Computed values

| Formula | Space group | System | Method | Remark | Highest zone-center phonon [cm-1] | observed |
|---|---|---|---|---|---|---|
| C4H3BrN2 | P21/c | 2 GPa | r2SCAN+D3(BJ) | without LO-TO splitting | 3196 | - |
| HfPo | P63/mmc | - | DFT (r2SCAN) | without LO-TO splitting | 136 | - |
| MgRuCo2C | P4/mmm | - | SevenNet-0 (machine-learned potential) | without LO-TO splitting | 549 | - |
| In4B3P6Sb | R3m | - | PET-OMat-S (machine-learned potential) | without LO-TO splitting | 695 | - |
| Ti3Cu8 | C2/m | - | SevenNet-0 (machine-learned potential) | without LO-TO splitting | 247 | - |
| rhombohedral double perovskite TaBiBa2O6 | - | 12 GPa | DFT-PBEsol | without LO-TO splitting | 828 | - |
| Sn8S3Se4Te | P4/mmm | - | PET-OMat-S (machine-learned potential) | without LO-TO splitting | 196 | - |
| WRe4Al | F-43m | - | HSE03 | without LO-TO splitting | 298 | - |
| Nb4Ti | C2/m | - | PET-OMat-S (machine-learned potential) | without LO-TO splitting | 182 | - |
| Ba2RuZnO6 | Fm-3m | - | hybrid DFT (HSE06) | not the ground state; without LO-TO splitting | 754 | - |
| VNb2TaN4 | Pmm2 | +2% (001) biaxial strain | DFT (r2SCAN) | without LO-TO splitting | 630 | - |
| Ni2Pt2CoFe3 | Pmmm | - | MACE-MPA-0 (machine-learned potential) | without LO-TO splitting | 227 | - |
| Mg4Pt3Al | P4/mmm | - | PET-OMat-S (machine-learned potential) | without LO-TO splitting | 328 | - |
| Sn2AgNiU2 | P-6m2 | - | PET-OMat-S (machine-learned potential) | without LO-TO splitting | 160 | - |
| La4AuAg2In | R-3m | - | PET-MAD-S 1.6 (machine-learned potential) | without LO-TO splitting | 111 | - |
| beta-InSe | P63/mmc | +2% uniaxial strain along [0001] | r2SCAN+D3(BJ) | without LO-TO splitting | 228 | unstrained InSe (P63/mmc): highest zone-centre phonon 227 cm⁻¹ (micro-Raman at room temperature) |
| Hg2Zn2MgTe5 | Cm | - | PET-OMat-S (machine-learned potential) | without LO-TO splitting | 251 | - |
| AuBa2N | R3m | - | MACE-MPA-0 (machine-learned potential) | without LO-TO splitting | 286 | - |
| zirconium silicon sulfide | P4/nmm | - | PET-OMat-S+D3(BJ) (machine-learned potential) | without LO-TO splitting | 352 | highest zone-centre phonon 347 cm⁻¹ (tetragonal PbFCl-type, single crystal, 300 K, Raman spectroscopy) |
| B2CS | I-42d | - | SevenNet-0 (machine-learned potential) | without LO-TO splitting | 970 | - |
| InPd2Te | P-6m2 | - | BLYP | without LO-TO splitting | 146 | - |
| Zn2GeSiN4 | I-42m | - | PET-OMat-S (machine-learned potential) | without LO-TO splitting | 758 | - |
| HfNa2Cs2Te4 | C222 | - | MACE-MPA-0 (machine-learned potential) | without LO-TO splitting | 223 | - |
| ordered Cd0.75Zn0.25Te | P-43m | - | DFT-PBEsol | without LO-TO splitting | 166 | - |